When NiSn2 (space group I4/mcm) is calculated with r2SCAN, the cell length a is 6.390 Å, the c-axis lattice parameter is 5.530 Å, the crystal density is 8.712 g cm⁻³, the average nearest-neighbor distance is 2.752 Å and the mean interatomic distance between nickel and its 10 nearest neighbouring atoms is 2.755 Å.

We ran HSE06 on neutral interstitial Sn in AuCuSn2 (space group P1) (24-atom cell, μi = μi(pure element)) (remark: doubtful: it includes the strain energy of another functional's geometry) and found that its formation energy is 1.28 eV.

We ran optB88-vdW on a Ge-on-Ga substitution in Ba2GaSn6 (space group Fm-3m) (1/4 substitution) and found that its density of states N(E) averaged over approximately EF ± 0.4 eV is 0.503 states/eV per atom.

When a neutral Se vacancy (site 3 of 3) in a sheet of Hf3S5Se3Ti (36-atom cell, μi = μi(pure element)) is calculated with LDA (remark: doubtful: it includes the strain energy of another functional's geometry), the formation energy is 2.60 eV.

When neutral interstitial S in MnS2 (space group Pm) (periodic cell with 24 atoms) is calculated with PBEsol+DMFT, the largest persistent d-electron local moment in the paramagnet is 2.738 μB and the largest instantaneous d-shell magnetic moment is 3.060 μB.

We ran HSE06 on a neutral In-on-Al antisite in InGaAlN3 (space group P63mc) (48-atom cell, from the pure elements) (remark: doubtful: it includes the strain energy of another functional's geometry) and found that its formation energy is 3.05 eV.

We ran MACE-MPA-0 (machine-learned potential) on N3ScW (space group P21/m) and found that its min. optical phonon freq. at Γ (imag. as negative) is 67.04 cm^-1.

When a Gd-on-Sr substitution in CuO3Sr2 (space group Immm) (1/10 substitution) is calculated with MACE-MPA-0 (machine-learned potential), the ΔE_sub is -1.77 eV.

When a N-on-C substitution (site 2 of 5) in C5Si4Sn (space group Cm) (1/15 substitution) is calculated with r2SCAN, the cell length a is 10.53 Å, the b lattice parameter is 3.161 Å, the c-axis lattice parameter is 7.763 Å, the ⟨dNN⟩ (dopant site, 4-fold coordination) is 1.991 Å and the volume change per atom is -0.627 %.

When Cu substituting for Ti in TiO2-II (space group Pbcn) (25% Cu) is calculated with r2SCAN, the cell length a is 4.515 Å, the b lattice parameter is 5.455 Å, the c-axis lattice parameter is 4.885 Å, the ⟨dNN⟩ (dopant site, 6-fold coordination) is 1.938 Å and the volume change per atom is -1.903 %.

We ran LDA on PtU (space group Cmcm) (remark: doubtful: this method may have relaxed the cell to another structure than the given one) and found that its mean atomic volume is 19.8 Å^3/atom. In experiments on PtU (Cmcm), the volume is 21.93 Å³/atom (diffraction).

When S substituting for Se (site 2 of 10) in a sheet of Hf3ZrTiSe10 (1 in 20) is calculated with HSE06 (remark: doubtful: it includes the strain energy of another functional's geometry), the ΔE_sub is -0.32 eV.

We ran r2SCAN on the (100) surface plane of InMg5 (space group Amm2) (9.7 Å thick film) (remark: doubtful) and found that its density of states N(E) averaged over approximately EF ± 0.2 eV is 0.411 states/eV per atom.

When C5Nb2Ta2Ti (space group C2/m) is calculated with r2SCAN, the density of states N(E) averaged over approximately EF ± 0.4 eV is 0.307 states/eV per atom.

We ran r²SCAN+rVV10 on MnO8Pt3 (space group R-3m) (remark: not the ground state) and found that its net magnetization is 0.25 μB per atom.

When a (100) film of Na2Tl3Br5 (about 13 Å thick (on the ordered crystal's own axes), with Cs for the outermost Tl) is calculated with HSE12+SOC, the calculated bandgap is 4.04 eV.

When Mo2NiRh (space group Pmmm) is calculated with PET-OMat-S (machine-learned potential), the Voigt–Reuss–Hill shear modulus is 108.6 GPa, the Young's modulus (Voigt–Reuss–Hill average) is 283.7 GPa, the ν_VRH is 0.307, the speed of sound (longitudinal, polycrystalline) is 6.089 km s⁻¹, the speed of sound (shear waves, polycrystal) is 3.216 km s⁻¹ and the Debye temperature from elastic constants is 444.3 K.

We ran MS-B86bl on Pd5InSe (space group P4/mmm) and found that its density of states N(E) averaged over approximately EF ± 0.4 eV is 0.436 states/eV per atom.

When a neutral O interstitial in Rb4IrO4 (space group I4/m) (36-atom cell) is calculated with TASK (remark: not the ground state), the total magnetization of the cell is 12 μB and the max. atomic spin moment ms is 1.749 μB.

We ran rVV10 on GaGeTe3 (space group P-31m) and found that its bulk modulus is 27 GPa.

We ran HSE06 on the (11-20) surface plane of AgInSe2 (space group R3m) (4.3 Å thick film) and found that its calculated bandgap is 2.73 eV. Experimentally, bulk AgInSe2 (chalcopyrite, I-42d) has a band gap of 1.24 eV (300 K).

When the (100) surface of HfWS4 (space group P21) (16.9 Å film) is calculated with PBEsol, the E_surf is 0.62 J/m^2.

We ran HSE06 on an As-on-Si substitution in thortveitite-type In2O7Si2 (1/8 substitution) and found that its calculated largest spacing between adjacent energy levels near the Fermi level is 4.133 eV and its calculated energy separation between the highest filled and lowest empty states is 0.000 eV.

When Sc2Zn2Sn (space group P4/mbm) is calculated with HSE06 (remark: doubtful), the density of states N(E) averaged over approximately EF ± 0.2 eV is 0.323 states/eV per atom.